Relaxed structures from a DFT study of Gd on C's site in Si2CN4 (Aea2)

They can include metastable forms and reference structures, such as a clean host or a free molecule. Learned potentials proposed many of the starting structures, and made any amorphous part.

A periodic cell (C11GdN48Si24, charge +2, atomic moments summing to 0.6 μB), relaxed in r2SCAN with forces of up to 0.28 eV/Å left:
84
Lattice="10.9346 0 0 5.4673 -6.963 -7.2743 5.4673 6.963 -7.2743" pbc="T T T"
C 16.434 -0.006 -14.285
Gd 10.68 0.467 -12.022
N 19.146 1.276 -11.979
N 14.019 -1.241 -11.909
C 13.639 -0.116 -11.9
C 19.035 0.059 -11.884
N 13.1 0.996 -11.825
N 19.314 -1.108 -11.733
Si 7.671 -4.189 -9.731
Si 13.127 -4.141 -9.716
Si 10.369 -2.852 -9.679
Si 15.905 -2.869 -9.712
Si 16.909 2.831 -9.694
Si 11.487 2.866 -9.665
Si 8.73 4.158 -9.7
Si 14.207 4.168 -9.747
N 10.794 -1.187 -9.46
N 16.355 -1.229 -9.505
C 16.398 -0.016 -9.496
N 11.022 1.211 -9.459
N 16.444 1.2 -9.459
C 10.928 0.004 -9.34
N 17.058 -3.955 -8.976
N 11.598 -3.799 -8.967
N 8.837 -3.161 -8.968
N 14.35 -3.147 -8.987
N 7.531 3.121 -8.986
N 13.021 3.178 -8.969
N 10.268 3.826 -8.965
N 15.757 3.955 -8.978
Si 5.94 -4.502 -7.335
Si 11.442 -4.139 -7.284
Si 8.626 -2.875 -7.278
Si 14.236 -2.802 -7.307
Si 7.635 2.812 -7.295
Si 13.245 2.882 -7.282
Si 10.439 4.136 -7.274
Si 15.931 4.514 -7.322
N 5.537 -6.227 -6.954
N 11.188 -5.782 -6.966
N 8.185 -1.257 -6.973
N 14.091 -1.126 -7.017
C 7.995 -0.059 -7.01
C 13.897 0.072 -7.033
N 7.788 1.137 -7
N 13.723 1.273 -7.003
N 10.755 5.768 -6.973
N 5.318 6.355 -6.748
N 7.474 -4.01 -6.57
N 10.176 -3.206 -6.557
N 11.691 3.169 -6.56
N 6.171 3.446 -6.551
N 14.392 4.028 -6.564
N 12.937 -3.664 -6.545
N 15.696 -3.421 -6.547
N 8.936 3.679 -6.546
Si 7.638 -4.251 -4.875
Si 13.119 -4.024 -4.882
Si 10.358 -2.857 -4.884
Si 4.953 -2.816 -4.926
Si 11.51 2.756 -4.894
Si 5.973 2.882 -4.919
Si 8.788 4.025 -4.876
Si 14.188 4.184 -4.86
N 5.428 -1.195 -4.765
C 5.486 0.021 -4.787
N 5.55 1.232 -4.777
C 10.935 -0.056 -4.662
N 11.237 1.111 -4.678
N 10.633 -1.223 -4.594
N 6.087 -3.904 -4.129
N 11.608 -3.795 -4.117
N 8.867 -3.321 -4.122
N 3.433 -3.112 -4.122
N 7.487 3.186 -4.123
N 13.001 3.192 -4.131
N 10.275 3.68 -4.11
N 4.783 3.878 -4.114
N 8.261 -1.192 -2.325
C 8.157 0.008 -2.273
C 2.764 -0.016 -2.194
N 2.711 1.186 -2.239
N 8.039 1.204 -2.167
N 2.824 -1.217 -2.083

A periodic cell (C11GdN48Si24, charge +2, atomic moments summing to 0.6 μB), relaxed in r2SCAN with forces of up to 0.33 eV/Å left:
84
Lattice="10.9346 0 0 5.4673 -6.963 -7.2743 5.4673 6.963 -7.2743" pbc="T T T"
C 16.429 -0.049 -14.318
N 11.333 -0.072 -13.912
N 13.773 -1.183 -11.908
C 13.674 0.017 -11.884
N 18.942 1.225 -11.852
C 19.088 0.029 -11.828
N 13.591 1.217 -11.796
N 19.223 -1.169 -11.743
Si 7.635 -4.169 -9.708
Si 13.129 -4.061 -9.696
Si 10.376 -2.837 -9.678
Si 15.847 -2.724 -9.704
Si 11.476 2.762 -9.691
Si 16.906 2.869 -9.706
Si 8.762 4.097 -9.688
Si 14.172 4.139 -9.717
N 16.339 -1.153 -9.387
C 10.947 -0.049 -9.399
C 16.409 0.055 -9.441
N 11.218 1.125 -9.405
N 16.484 1.258 -9.432
N 10.681 -1.224 -9.319
N 11.602 -3.832 -8.955
N 17.009 -3.837 -8.988
N 15.697 3.876 -8.966
N 8.866 -3.286 -8.939
N 14.333 -3.083 -8.942
N 7.482 3.226 -8.944
N 12.967 3.226 -8.928
N 10.245 3.703 -8.933
N 16.394 6.001 -7.404
Si 11.453 -4.177 -7.27
Si 8.679 -2.86 -7.276
Si 14.168 -2.75 -7.25
Si 7.638 2.816 -7.273
Si 10.403 4.093 -7.264
Si 15.862 4.239 -7.286
Si 5.915 -4.174 -7.243
Si 13.163 2.868 -7.248
C 8.104 -0.034 -7.076
N 11.137 -5.817 -7.019
N 8.3 -1.227 -7.049
N 13.822 -1.128 -6.955
C 13.731 0.074 -6.997
N 7.9 1.158 -7.047
N 13.65 1.279 -6.967
N 10.799 5.719 -7.029
N 7.46 -3.845 -6.528
N 12.958 -3.751 -6.528
N 10.205 -3.219 -6.542
N 15.687 -3.138 -6.503
N 11.615 3.113 -6.501
N 6.14 3.29 -6.517
N 8.888 3.737 -6.519
N 14.336 3.941 -6.525
Si 13.127 -4.111 -4.851
Si 10.369 -2.832 -4.887
Si 8.71 4.165 -4.863
Si 7.651 -4.166 -4.844
Si 4.945 -2.796 -4.823
Si 11.443 2.838 -4.821
Si 5.97 2.855 -4.848
Si 14.178 4.202 -4.819
N 10.735 -1.149 -4.725
N 5.376 -1.183 -4.553
C 5.481 0.019 -4.619
C 10.873 0.034 -4.615
N 5.595 1.221 -4.614
N 10.985 1.224 -4.306
N 6.136 -3.819 -4.092
N 11.609 -3.721 -4.101
N 3.413 -3.143 -4.094
N 8.852 -3.128 -4.119
N 12.986 3.142 -4.106
N 7.5 3.186 -4.099
N 4.761 3.822 -4.089
N 10.234 3.84 -4.098
N 8.388 -1.124 -2.211
C 2.692 -0.044 -2.164
C 8.165 0.056 -2.223
N 3.074 -1.171 -2.136
N 2.167 1.075 -2.121
N 8.267 1.279 -2.125
Gd 10.715 0.674 -1.761

A periodic cell (C11GdN48Si24, charge -1), relaxed in r2SCAN with forces of up to 0.19 eV/Å left:
84
Lattice="10.9346 0 0 5.4673 -6.963 -7.2743 5.4673 6.963 -7.2743" pbc="T T T"
C 10.978 -0.047 -14.368
C 16.323 0.079 -14.394
N 19.025 1.161 -11.961
C 13.637 -0.019 -11.884
N 13.433 1.172 -11.869
N 13.793 -1.211 -11.837
Gd 9.974 0.408 -11.768
N 11.503 3.022 -11.384
N 9.599 -1.743 -11.199
Si 10.241 -2.78 -9.889
Si 7.59 -4.152 -9.692
Si 13.053 -4.081 -9.686
Si 15.817 -2.805 -9.699
Si 11.414 2.784 -9.658
Si 16.894 2.819 -9.733
Si 8.686 4.164 -9.725
Si 14.15 4.176 -9.682
N 16.267 -1.197 -9.462
C 16.408 0.001 -9.47
N 11.006 1.133 -9.542
N 16.536 1.198 -9.398
C 10.894 -0.032 -9.113
N 11.557 -3.652 -8.995
N 14.296 -3.118 -8.953
N 7.453 3.232 -8.97
N 10.198 3.77 -8.951
N 16.992 -3.82 -8.937
N 8.818 -3.249 -8.926
N 10.703 -1.184 -8.873
N 12.929 3.202 -8.932
N 15.663 3.769 -8.944
Si 5.924 -4.146 -7.264
Si 11.381 -4.036 -7.334
Si 8.651 -2.817 -7.292
Si 14.122 -2.786 -7.267
Si 7.679 2.801 -7.328
Si 15.88 4.056 -7.263
Si 10.364 4.209 -7.287
N 8.23 1.201 -7.241
Si 13.112 2.886 -7.24
N 10.971 -5.687 -7.146
C 8.196 -0.004 -7.146
N 5.427 5.718 -7.098
N 10.718 5.839 -7.055
N 8.17 -1.205 -7.009
N 13.902 -1.122 -6.996
C 13.67 0.059 -7.017
N 13.45 1.247 -6.986
N 5.537 -5.804 -6.868
N 7.434 -3.801 -6.513
N 12.871 -3.692 -6.544
N 15.635 -3.204 -6.515
N 10.149 -3.137 -6.513
N 6.151 3.056 -6.538
N 11.589 3.25 -6.529
N 8.85 3.807 -6.538
N 14.364 3.819 -6.477
N 6.383 0.809 -4.966
Si 13.084 -4.253 -4.878
Si 6.079 2.491 -4.878
Si 11.439 2.863 -4.859
Si 8.69 4.117 -4.855
Si 7.606 -4.155 -4.842
Si 4.846 -2.869 -4.832
Si 10.332 -2.801 -4.846
C 5.849 -0.245 -4.733
N 11.058 1.218 -4.675
Si 14.434 3.851 -4.723
C 10.856 0.029 -4.64
N 5.365 -1.316 -4.453
N 10.651 -1.158 -4.55
N 11.542 -3.774 -4.118
N 8.793 -3.159 -4.087
N 3.32 -3.112 -4.12
N 7.489 3.159 -4.109
N 12.92 3.225 -4.086
N 10.201 3.79 -4.099
N 4.695 2.828 -4.006
C 2.655 -0.007 -2.167
C 8.15 0.045 -2.154
N 2.338 1.152 -2.169
N 2.942 -1.175 -2.085
N 8.341 -1.152 -2.124
N 7.968 1.237 -2.119

A periodic cell (C11GdN48Si24, charge +3), relaxed in HSE06 with forces of up to 0.12 eV/Å left:
84
Lattice="10.9346 0 0 5.4673 -6.963 -7.2743 5.4673 6.963 -7.2743" pbc="T T T"
C 16.428 -0.044 -14.318
N 10.98 0.07 -13.936
N 13.766 -1.183 -11.92
C 13.673 0.011 -11.898
N 18.958 1.209 -11.861
N 19.247 -1.171 -11.765
C 19.104 0.021 -11.835
N 13.586 1.206 -11.834
Si 7.657 -4.184 -9.704
Si 13.121 -4.06 -9.697
Si 10.382 -2.833 -9.678
Si 15.834 -2.713 -9.709
Si 11.484 2.756 -9.684
Si 16.92 2.853 -9.698
Si 8.77 4.082 -9.685
Si 14.18 4.135 -9.705
N 16.361 -1.16 -9.374
C 10.95 -0.048 -9.402
C 16.418 0.046 -9.429
N 11.222 1.119 -9.411
N 16.479 1.242 -9.427
N 10.682 -1.217 -9.331
N 16.997 -3.863 -8.972
N 15.718 3.888 -8.955
N 11.605 -3.823 -8.949
N 8.87 -3.286 -8.929
N 14.34 -3.101 -8.936
N 7.49 3.22 -8.936
N 12.98 3.219 -8.922
N 10.254 3.704 -8.932
N 16.188 6.137 -7.388
Si 11.461 -4.184 -7.267
Si 5.998 -4.028 -7.25
Si 8.727 -2.83 -7.274
Si 7.655 2.814 -7.268
Si 10.411 4.104 -7.265
Si 15.848 4.176 -7.27
Si 14.161 -2.765 -7.248
Si 13.157 2.844 -7.246
C 8.117 -0.025 -7.066
N 11.136 -5.819 -7.021
N 8.324 -1.21 -7.043
C 13.745 0.055 -6.989
N 7.899 1.157 -7.04
N 13.629 1.25 -6.97
N 10.795 5.731 -7.037
N 13.871 -1.138 -6.944
N 7.499 -3.819 -6.517
N 12.964 -3.761 -6.52
N 10.229 -3.214 -6.529
N 15.679 -3.211 -6.49
N 11.622 3.127 -6.499
N 6.159 3.306 -6.505
N 8.9 3.736 -6.517
N 14.339 3.909 -6.514
Si 10.391 -2.841 -4.874
Si 8.707 4.163 -4.864
Si 7.672 -4.164 -4.822
Si 13.135 -4.128 -4.845
Si 4.952 -2.808 -4.805
Si 5.971 2.844 -4.838
Si 11.445 2.847 -4.826
Si 14.181 4.193 -4.808
N 10.764 -1.149 -4.703
N 5.37 -1.186 -4.604
C 5.479 0.011 -4.649
C 10.895 0.029 -4.638
N 5.596 1.207 -4.638
N 10.999 1.219 -4.342
N 6.157 -3.812 -4.083
N 11.624 -3.73 -4.089
N 3.423 -3.161 -4.089
N 8.876 -3.137 -4.104
N 7.499 3.187 -4.097
N 12.977 3.152 -4.089
N 4.758 3.8 -4.081
N 10.229 3.828 -4.09
N 8.385 -1.121 -2.206
C 2.691 -0.051 -2.159
C 8.148 0.048 -2.218
N 3.051 -1.173 -2.139
N 2.16 1.066 -2.114
N 8.249 1.269 -2.138
Gd 10.685 0.713 -1.886

A periodic cell (C11GdN48Si24, charge +2, net moment 1 μB), relaxed in HSE06:
84
Lattice="10.9346 0 0 5.4673 -6.963 -7.2743 5.4673 6.963 -7.2743" pbc="T T T"
C 16.383 0.033 -14.29
N 13.852 -1.221 -11.853
N 18.992 1.23 -11.922
C 13.682 -0.039 -11.793
C 19.108 0.042 -11.835
N 19.215 -1.146 -11.697
N 13.516 1.147 -11.676
Si 7.665 -4.148 -9.68
Si 13.06 -4.064 -9.658
Si 8.753 4.067 -9.661
Si 14.241 4.217 -9.678
Si 15.887 -2.879 -9.637
Si 10.335 -2.731 -9.633
Si 16.929 2.774 -9.636
Si 11.517 2.852 -9.627
N 16.34 -1.247 -9.381
N 10.603 -1.089 -9.355
C 16.392 -0.042 -9.397
N 16.438 1.169 -9.37
C 10.921 0.068 -9.345
N 11.235 1.226 -9.275
N 17.039 -4.019 -8.919
N 11.577 -3.676 -8.9
N 8.826 -3.191 -8.887
N 14.35 -3.202 -8.907
N 7.53 3.108 -8.907
N 13.029 3.323 -8.887
N 10.271 3.82 -8.911
N 15.829 3.996 -8.922
N 16.522 -6.395 -7.473
Si 5.928 -4.509 -7.231
Si 11.422 -4.097 -7.242
Si 8.599 -2.883 -7.203
Si 14.216 -2.808 -7.229
Si 7.65 2.799 -7.207
Si 13.242 2.91 -7.222
Si 10.421 4.165 -7.228
Si 15.941 4.489 -7.177
N 11.109 -5.745 -7.02
N 14.037 -1.118 -7.01
C 13.842 0.074 -7.027
N 13.66 1.269 -7
N 10.714 5.812 -6.983
N 5.392 6.259 -7.049
N 8.159 -1.263 -6.9
C 8.006 -0.066 -6.942
N 7.839 1.128 -6.926
N 7.456 -4.018 -6.494
N 12.913 -3.662 -6.476
N 15.685 -3.428 -6.487
N 10.157 -3.192 -6.489
N 11.691 3.231 -6.499
N 6.177 3.409 -6.472
N 8.932 3.702 -6.475
N 14.409 3.997 -6.492
Si 7.662 -4.224 -4.779
Si 13.133 -4.108 -4.828
Si 4.964 -2.856 -4.85
Si 10.38 -2.868 -4.836
Si 5.946 2.871 -4.829
Si 11.488 2.861 -4.846
Si 8.73 4.108 -4.81
Si 14.19 4.237 -4.787
N 5.331 -1.189 -4.728
C 5.436 0.014 -4.736
C 10.952 -0.01 -4.747
N 5.533 1.216 -4.706
N 11.133 1.168 -4.651
N 10.811 -1.204 -4.559
N 3.436 -3.161 -4.068
N 8.876 -3.176 -4.063
N 7.48 3.166 -4.065
N 12.987 3.187 -4.073
N 6.169 -3.786 -4.035
N 11.617 -3.774 -4.037
N 10.242 3.727 -4.044
N 4.754 3.842 -4.033
N 2.647 1.133 -2.273
N 8.749 -1.014 -2.23
C 2.842 -0.041 -2.216
C 8.206 0.089 -2.187
N 2.714 -1.255 -2.114
Gd 11.194 -0.584 -2.091
N 7.81 1.199 -2.103

A periodic cell (C11GdN48Si24, charge +1), relaxed in HSE06 with forces of up to 0.13 eV/Å left:
84
Lattice="10.9346 0 0 5.4673 -6.963 -7.2743 5.4673 6.963 -7.2743" pbc="T T T"
C 16.378 0.037 -14.292
N 18.989 1.223 -11.914
N 13.857 -1.218 -11.837
C 13.681 -0.035 -11.788
C 19.118 0.036 -11.838
N 19.234 -1.151 -11.705
N 13.518 1.151 -11.674
Si 7.663 -4.146 -9.68
Si 13.054 -4.069 -9.657
Si 8.753 4.081 -9.667
Si 14.255 4.222 -9.668
Si 15.892 -2.892 -9.631
Si 10.328 -2.732 -9.632
Si 16.925 2.796 -9.626
Si 11.521 2.861 -9.627
N 16.329 -1.246 -9.382
N 10.606 -1.085 -9.367
C 16.396 -0.04 -9.396
C 10.92 0.073 -9.354
N 16.459 1.171 -9.37
N 11.23 1.231 -9.282
N 17.04 -4.03 -8.928
N 11.574 -3.665 -8.893
N 8.819 -3.176 -8.884
N 14.349 -3.212 -8.909
N 7.534 3.121 -8.907
N 13.033 3.32 -8.886
N 10.271 3.824 -8.91
N 15.833 4.008 -8.918
N 16.404 -6.31 -7.428
Si 5.908 -4.626 -7.243
Si 11.417 -4.089 -7.237
Si 8.585 -2.888 -7.195
Si 14.232 -2.833 -7.227
Si 7.639 2.813 -7.206
Si 13.248 2.903 -7.219
Si 10.421 4.163 -7.226
Si 15.957 4.552 -7.159
N 5.528 6.181 -7.106
N 11.09 -5.74 -7.021
N 14.031 -1.138 -7.011
C 13.832 0.053 -7.033
N 13.64 1.247 -7.012
N 10.724 5.812 -6.985
N 8.167 -1.255 -6.898
C 8.018 -0.058 -6.944
N 7.858 1.138 -6.935
N 7.449 -4.017 -6.497
N 12.911 -3.67 -6.474
N 15.695 -3.444 -6.496
N 10.154 -3.183 -6.482
N 11.688 3.225 -6.5
N 6.163 3.382 -6.474
N 8.93 3.711 -6.474
N 14.411 3.967 -6.486
Si 4.968 -2.872 -4.87
Si 7.661 -4.218 -4.791
Si 13.133 -4.113 -4.824
Si 10.381 -2.861 -4.825
Si 5.944 2.863 -4.837
Si 11.484 2.859 -4.844
Si 8.725 4.112 -4.807
Si 14.192 4.223 -4.796
N 5.332 -1.2 -4.731
C 5.438 0.002 -4.734
C 10.954 -0.011 -4.73
N 5.536 1.204 -4.695
N 11.133 1.17 -4.66
N 10.809 -1.202 -4.548
N 3.441 -3.169 -4.072
N 8.875 -3.176 -4.058
N 7.475 3.168 -4.064
N 12.98 3.196 -4.074
N 6.172 -3.783 -4.033
N 11.617 -3.778 -4.037
N 10.238 3.73 -4.044
N 4.752 3.828 -4.028
N 2.701 1.156 -2.3
N 8.719 -1.012 -2.231
C 2.859 -0.025 -2.244
C 8.184 0.089 -2.185
N 2.748 -1.235 -2.145
N 7.766 1.195 -2.114
Gd 11.174 -0.486 -2.002

A periodic cell (C11GdN48Si24, net moment 1 μB), relaxed in HSE06 with forces of up to 0.27 eV/Å left:
84
Lattice="10.9346 0 0 5.4673 -6.963 -7.2743 5.4673 6.963 -7.2743" pbc="T T T"
C 16.409 -0.009 -14.331
Gd 10.852 0.01 -12.568
N 13.188 1.11 -11.984
N 19.512 -1.139 -11.926
C 13.687 0.001 -11.933
C 19.081 -0.006 -11.885
N 14.038 -1.134 -11.849
N 18.831 1.159 -11.822
Si 7.676 -4.131 -9.703
Si 13.173 -4.139 -9.712
Si 10.429 -2.859 -9.717
Si 15.887 -2.815 -9.715
Si 16.901 2.842 -9.692
Si 11.444 2.854 -9.718
Si 14.193 4.139 -9.701
Si 8.697 4.151 -9.698
N 10.836 -1.199 -9.554
N 11.038 1.195 -9.563
N 16.268 -1.178 -9.53
C 10.939 -0.002 -9.516
C 16.389 0.015 -9.523
N 16.511 1.206 -9.486
N 11.652 -3.792 -8.95
N 17.112 -3.745 -8.957
N 8.917 -3.175 -8.965
N 14.372 -3.157 -8.956
N 7.494 3.171 -8.957
N 12.955 3.173 -8.967
N 10.219 3.783 -8.954
N 15.696 3.801 -8.95
Si 11.475 -4.158 -7.278
Si 5.922 -4.076 -7.275
Si 8.736 -2.818 -7.29
Si 14.177 -2.783 -7.284
Si 7.673 2.788 -7.286
Si 13.145 2.822 -7.291
Si 10.398 4.14 -7.281
Si 15.952 4.182 -7.248
N 13.604 -1.205 -7.082
C 8.301 0.006 -7.086
C 13.568 -0.006 -7.088
N 8.235 1.202 -7.091
N 13.507 1.19 -7.052
N 11.075 -5.78 -7.016
N 8.391 -1.188 -7.041
N 10.81 5.763 -7.036
N 16.084 -5.493 -6.856
N 5.609 5.633 -6.788
N 7.495 -3.755 -6.554
N 6.134 2.964 -6.559
N 12.994 -3.811 -6.528
N 10.249 -3.189 -6.537
N 15.724 -2.938 -6.538
N 11.618 3.166 -6.541
N 8.874 3.807 -6.537
N 14.366 3.765 -6.55
Si 7.616 -4.128 -4.892
Si 10.37 -2.821 -4.859
Si 6.035 2.781 -4.868
Si 11.49 2.8 -4.864
Si 8.771 4.141 -4.865
Si 14.234 4.113 -4.893
Si 13.099 -4.127 -4.85
Si 4.894 -2.745 -4.843
N 10.642 -1.175 -4.598
C 10.925 -0.01 -4.621
N 11.207 1.155 -4.603
C 5.475 0.015 -4.457
N 5.176 -1.145 -4.408
N 5.774 1.172 -4.43
N 11.604 -3.753 -4.101
N 6.118 -3.743 -4.122
N 8.877 -3.266 -4.102
N 3.405 -3.215 -4.097
N 12.986 3.229 -4.105
N 7.517 3.258 -4.102
N 4.8 3.749 -4.117
N 10.26 3.742 -4.11
C 8.211 0.001 -2.259
N 2.855 -1.183 -2.201
N 8.299 -1.196 -2.248
C 2.709 0.007 -2.217
N 2.584 1.2 -2.202
N 8.099 1.196 -2.248

A periodic cell (C11GdN48Si24, charge -1), relaxed in HSE06 with forces of up to 0.29 eV/Å left:
84
Lattice="10.9346 0 0 5.4673 -6.963 -7.2743 5.4673 6.963 -7.2743" pbc="T T T"
C 16.377 0.018 -14.314
N 13.748 -1.132 -11.977
C 19.135 -0.004 -11.906
N 18.986 1.187 -11.899
N 19.268 -1.194 -11.843
C 13.636 0.031 -11.554
N 13.443 1.174 -11.324
Si 14.117 4.037 -9.757
Si 13.104 -4.21 -9.708
Si 7.678 -4.053 -9.682
Si 15.848 -2.879 -9.664
Si 10.417 -2.801 -9.747
N 10.951 -1.193 -9.667
Si 11.385 2.819 -9.715
Si 16.858 2.785 -9.687
Si 8.656 4.15 -9.685
C 10.928 0.005 -9.574
N 16.175 -1.236 -9.424
C 16.403 -0.056 -9.449
N 16.641 1.117 -9.433
N 10.913 1.2 -9.45
N 11.593 -3.802 -8.957
N 8.892 -3.067 -8.955
N 15.604 3.687 -8.964
N 17.1 -3.806 -8.894
N 14.33 -3.255 -8.948
N 12.88 3.146 -8.935
N 7.433 3.211 -8.933
N 10.165 3.8 -8.934
N 9.102 -0.81 -7.39
Si 11.428 -4.118 -7.276
Si 14.173 -2.856 -7.281
Si 8.817 -2.494 -7.298
Si 13.066 2.798 -7.269
Si 7.585 2.865 -7.252
Si 10.345 4.155 -7.264
Si 15.817 4.243 -7.297
C 8.573 0.239 -7.161
Si 6.232 -3.844 -7.142
N 13.787 -1.211 -7.109
C 13.584 -0.03 -7.073
N 5.345 5.794 -7.106
N 11.069 -5.761 -7
N 13.375 1.151 -6.99
N 10.705 5.796 -7.03
N 8.087 1.304 -6.892
Gd 7.203 6.556 -6.907
N 12.938 -3.786 -6.517
N 10.225 -3.165 -6.527
N 15.655 -3.211 -6.506
N 6.063 3.118 -6.536
N 11.533 3.163 -6.505
N 14.281 3.758 -6.536
N 8.779 3.93 -6.53
N 7.435 -2.834 -6.425
N 6.851 -5.218 -6.349
Si 7.503 -4.178 -5.048
Si 5.954 2.797 -4.868
Si 14.16 4.142 -4.881
Si 13.086 -4.159 -4.843
Si 10.321 -2.88 -4.831
Si 4.858 -2.803 -4.837
Si 11.417 2.785 -4.827
Si 8.682 4.179 -4.806
N 10.698 -1.229 -4.552
N 5.07 -1.143 -4.591
C 5.387 0.01 -4.588
C 10.886 -0.045 -4.581
N 11.083 1.145 -4.557
N 5.676 1.17 -4.515
N 11.566 -3.838 -4.097
N 6.089 -3.705 -4.073
N 8.825 -3.317 -4.142
N 3.33 -3.15 -4.08
N 7.464 3.197 -4.095
N 12.927 3.2 -4.087
N 4.718 3.73 -4.114
N 10.194 3.755 -4.078
N 8.257 -1.267 -2.3
C 8.133 -0.078 -2.27
C 2.764 0.048 -2.24
N 7.988 1.119 -2.21
N 2.671 1.238 -2.248
N 2.798 -1.152 -2.023

A periodic cell (C11GdN48Si24, charge +2, net moment 1 μB), relaxed in DD-RSH-CAM:
84
Lattice="10.9346 0 0 5.4673 -6.963 -7.2743 5.4673 6.963 -7.2743" pbc="T T T"
C 16.39 0.022 -14.309
N 13.884 -1.201 -11.859
N 18.937 1.216 -11.892
C 13.678 -0.03 -11.827
C 19.108 0.039 -11.842
N 19.269 -1.138 -11.744
N 13.478 1.144 -11.748
Si 7.663 -4.136 -9.665
Si 13.075 -4.069 -9.652
Si 8.759 4.076 -9.654
Si 14.223 4.199 -9.663
Si 15.875 -2.858 -9.626
Si 10.354 -2.757 -9.628
Si 11.506 2.834 -9.624
Si 16.93 2.789 -9.627
N 16.295 -1.218 -9.398
N 10.641 -1.115 -9.386
C 10.932 0.042 -9.389
C 16.389 -0.024 -9.414
N 16.48 1.176 -9.39
N 11.222 1.2 -9.341
N 17.046 -3.969 -8.901
N 11.593 -3.698 -8.884
N 8.845 -3.203 -8.876
N 14.353 -3.206 -8.889
N 7.515 3.161 -8.889
N 13.013 3.302 -8.873
N 10.259 3.784 -8.891
N 15.807 3.976 -8.907
N 16.517 -6.414 -7.492
Si 5.931 -4.45 -7.221
Si 11.43 -4.117 -7.227
Si 8.621 -2.864 -7.202
Si 14.205 -2.809 -7.217
Si 7.653 2.813 -7.201
Si 13.229 2.892 -7.209
Si 10.42 4.159 -7.219
Si 15.935 4.467 -7.168
N 5.394 6.238 -7.066
N 11.13 -5.766 -7.029
N 14.001 -1.124 -7.01
C 8.044 -0.046 -6.975
C 13.808 0.06 -7.024
N 7.86 1.138 -6.966
N 13.619 1.246 -6.995
N 10.708 5.811 -7.021
N 8.224 -1.231 -6.934
N 7.448 -3.957 -6.481
N 12.916 -3.678 -6.46
N 15.677 -3.406 -6.467
N 10.162 -3.212 -6.474
N 11.687 3.237 -6.476
N 6.182 3.403 -6.457
N 8.933 3.708 -6.461
N 14.412 3.957 -6.476
Si 7.657 -4.209 -4.777
Si 13.129 -4.116 -4.811
Si 10.376 -2.864 -4.827
Si 4.959 -2.849 -4.829
Si 5.957 2.865 -4.818
Si 11.48 2.865 -4.826
Si 8.73 4.125 -4.801
Si 14.194 4.225 -4.78
N 5.294 -1.179 -4.717
C 5.447 0.011 -4.735
C 10.935 -0.001 -4.747
N 5.593 1.2 -4.713
N 10.765 -1.185 -4.578
N 11.141 1.165 -4.644
N 3.441 -3.186 -4.05
N 12.971 3.213 -4.05
N 6.176 -3.765 -4.02
N 11.625 -3.739 -4.019
N 8.884 -3.197 -4.044
N 7.476 3.2 -4.049
N 10.231 3.725 -4.026
N 4.745 3.801 -4.019
N 2.588 1.135 -2.268
N 2.762 -1.232 -2.152
N 8.715 -1.039 -2.222
C 2.833 -0.023 -2.233
C 8.218 0.078 -2.203
N 7.873 1.198 -2.151
Gd 11.192 -0.603 -2.09

A periodic cell (C11GdN48Si24, charge +1), relaxed in DD-RSH-CAM:
84
Lattice="10.9346 0 0 5.4673 -6.963 -7.2743 5.4673 6.963 -7.2743" pbc="T T T"
C 16.386 0.023 -14.311
N 18.926 1.207 -11.886
N 13.89 -1.199 -11.847
N 19.285 -1.143 -11.751
C 13.679 -0.029 -11.822
C 19.113 0.033 -11.846
N 13.482 1.145 -11.738
Si 7.657 -4.136 -9.664
Si 13.07 -4.07 -9.65
Si 8.761 4.081 -9.658
Si 14.238 4.205 -9.656
Si 15.883 -2.865 -9.62
Si 10.346 -2.76 -9.627
Si 11.514 2.838 -9.624
Si 16.925 2.815 -9.617
N 16.29 -1.211 -9.402
N 10.641 -1.114 -9.398
C 10.93 0.043 -9.396
C 16.389 -0.016 -9.414
N 16.485 1.184 -9.389
N 11.218 1.201 -9.344
N 17.044 -3.978 -8.911
N 11.59 -3.689 -8.878
N 8.84 -3.198 -8.873
N 14.352 -3.208 -8.891
N 7.521 3.165 -8.89
N 13.021 3.298 -8.872
N 10.263 3.784 -8.892
N 15.813 3.999 -8.906
N 16.402 -6.288 -7.447
Si 5.906 -4.589 -7.235
Si 11.425 -4.11 -7.223
Si 8.602 -2.878 -7.193
Si 14.223 -2.833 -7.211
Si 7.643 2.821 -7.199
Si 13.24 2.889 -7.206
Si 10.421 4.155 -7.218
Si 15.954 4.542 -7.152
N 5.535 6.178 -7.116
N 11.114 -5.763 -7.032
N 14.001 -1.139 -7.008
C 8.047 -0.045 -6.977
C 13.804 0.045 -7.026
N 7.873 1.141 -6.97
N 13.608 1.23 -7.003
N 10.717 5.809 -7.021
N 8.22 -1.232 -6.936
N 7.442 -3.97 -6.483
N 12.915 -3.686 -6.459
N 15.687 -3.429 -6.474
N 10.158 -3.207 -6.469
N 11.688 3.232 -6.478
N 6.173 3.384 -6.458
N 8.934 3.71 -6.459
N 14.415 3.937 -6.471
Si 4.962 -2.869 -4.85
Si 7.659 -4.208 -4.788
Si 13.128 -4.122 -4.809
Si 10.376 -2.858 -4.819
Si 5.956 2.859 -4.827
Si 11.479 2.862 -4.825
Si 8.729 4.126 -4.799
Si 14.197 4.213 -4.788
N 5.294 -1.191 -4.724
C 5.449 -0.001 -4.736
C 10.939 -0.001 -4.734
N 5.599 1.188 -4.707
N 10.764 -1.183 -4.574
N 11.142 1.167 -4.644
N 3.447 -3.2 -4.052
N 12.968 3.217 -4.051
N 6.18 -3.767 -4.02
N 11.625 -3.743 -4.021
N 8.884 -3.196 -4.041
N 7.474 3.202 -4.048
N 10.231 3.728 -4.027
N 4.744 3.79 -4.015
C 2.848 -0.018 -2.256
N 2.614 1.146 -2.286
N 2.799 -1.222 -2.183
N 8.676 -1.035 -2.225
C 8.189 0.08 -2.203
N 7.833 1.2 -2.159
Gd 11.164 -0.468 -2.003
